DFT results

r²SCAN predicts that CaMgMn2Si2 (space group #99) has a magnetization M of 0.00 μ_B/atom.

r²SCAN predicts that AlNi4Sc (space group #187) (partner: Ru(0001)) has a work of adhesion Wad on Ru(0001) (r2SCAN) of 3.72 J/m2 and a r2SCAN wetting ratio with Ru(0001) of 0.66.

r²SCAN predicts that AlMnNi (space group #123) has a density of 6.27 g/cc, a cohesive energy of 4.23 eV atom⁻¹ and a DOS at the Fermi level of 0.359 per eV per atom.

r²SCAN predicts that Co5Cs3Fe2Se10 (space group #119) has a maximum atomic magnetic moment μ_max of 3.48 Bohr magnetons, a saturation magnetic polarisation Js of 0.00 T, an absolute DOS spin polarization at EF of 0.0 % and an E(lowest non-FM order) − E(FM) of -233 meV per magnetic atom.

r²SCAN gives SrZnO2 (space group P4/nmm) a formation energy of -2.06 eV atom⁻¹.

r²SCAN gives Co2TiSi (space group Fm-3m) a formation energy of -0.69 eV atom⁻¹. In experiments on Co2TiSi (Fm-3m), the formation enthalpy is -245 kJ/mol, or -0.636 eV per atom (give or take 0.018, at 298 K, by direct synthesis calorimetry).

r²SCAN gives As2EuFe2 (space group #139) a volume of 19.1 Å3/atom. Experimentally, it has a volume of 18.50 Å³/atom (diffraction).

r²SCAN predicts that half-Heusler MnNiSb has a formation energy of -0.38 eV atom⁻¹.

HSE predicts that FLi (space group #194) has a calculated E_gap of 9.98 eV. In the lab, FLi (Fm-3m) shows a band gap of 13.7 eV (single crystal, direct).

PBEsol against the same mixture predicts that BeMn (space group #221) (compare: mixture) has an E(compound) − E(competing-phase mixture) in PBEsol of 141 meV atom⁻¹.

r2SCAN+U gives Ag2F6Fe (space group #84) a volume of 14.7 Å3/atom.

r²SCAN predicts that BCoLaO4 (space group #6) has a maximum atomic magnetic moment μ_max of 2.38 Bohr magnetons, a saturation magnetic polarisation Js of 0.00 T, an absolute DOS spin polarization at EF of 0.0 % and an E(lowest non-FM order) − E(FM) of -15 meV per magnetic atom.

r²SCAN gives Co2Mg2NiSe5 (space group #115) a volume of 22.8 Å3/atom.

r²SCAN gives B20 MnSi a volume of 11.8 Å3/atom. Measurements on it find a volume of 11.82 Å³/atom (diffraction).

r²SCAN gives CoKO2 (space group #122) a density of 3.70 g/cc, a decomposition energy ΔEd (compound minus competing phases) of 22 meV atom⁻¹ and a cohesive energy of 4.27 eV atom⁻¹. In experiments on CoKO2 (tetragonal, P4/nmm), the density is 3.65 g/cm³ (powder, directly measured, not X-ray density).

r²SCAN predicts that AlBaFO4Sr2 (space group #140) has a magnetization M of 0.00 μ_B/atom.

r2SCAN+U predicts that Cl5Mn4N (space group #15) has a formation energy of -1.19 eV atom⁻¹.

r²SCAN predicts that MnMoP (space group #62) has a magnetization M of 0.00 μ_B/atom.

GGA-PBE predicts that Heusler AlMnNi2 has a volume of 12.1 Å3/atom.

GGA-PBE gives La2Co15Br2 (space group P-3) a maximum atomic magnetic moment μ_max of 1.72 Bohr magnetons, a saturation magnetic polarisation Js of 0.81 T, an absolute DOS spin polarization at EF of 67 % and an E(lowest non-FM order) − E(FM) of 39 meV per magnetic atom.

GGA-PBE predicts that MnNiAs (space group F-43m) has a maximum atomic magnetic moment μ_max of 3.50 Bohr magnetons, a saturation magnetic polarisation Js of 1.04 T, an absolute DOS spin polarization at EF of 100 % and an E(lowest non-FM order) − E(FM) of 198 meV per magnetic atom.

r²SCAN predicts that LaCoMnO6 (space group P312) (remark: the magnetic order is undecided) has a magnetization M of 0.11 μ_B/atom.

r²SCAN predicts that BrCo2La2 (space group #187) has an epitaxial strain on h-BN(0001) (best simple symmetry-preserving lattice match) of 6.3 %.

r²SCAN gives C2O6SrZn (space group #118) a magnetization M of 0.00 μ_B/atom.